First-principles data

In experiments on unstrained Ni3Sn (P63/mmc), the band gap is 0 eV (a metal, no gap). Within HSE, D019 Ni3Sn (+1.2% uniaxial strain along [1-100]) is found to have a calculated band gap of 0.00 eV.
Within HSE, hexagonal LuCuAl (P63mc, No. 186) (on the lattice of LuCuSn) is found to have a calculated band gap of 0.00 eV.
cubic Nb2CrMn (Fm-3m, No. 225) (+1% uniaxial strain along [001]) was studied in HISS, where its calculated band gap equals 0.00 eV.
Li2AcBSe2S2 (Fmm2) was studied in r²SCAN, where its calculated band gap equals 2.05 eV.
tetragonal SrPd2Sn2 (I4/mmm, No. 139) was studied in rev-vdW-DF2, where its calculated band gap equals 0.00 eV.
Within GGA-PBEsol, orthorhombic Y2Pt2Ni (Immm, No. 71) is found to have a calculated band gap of 0.00 eV.
tetragonal Mg2CdZnTe4 (P-4m2, No. 115) (at 1.5 GPa) was studied in HSE, where its calculated band gap equals 2.52 eV.
Within GGA-PBEsol, Cd5SSe3Te (R3m) (+2.4% uniaxial strain along [11-20], other dimensions held) is found to have a calculated band gap of 0.00 eV.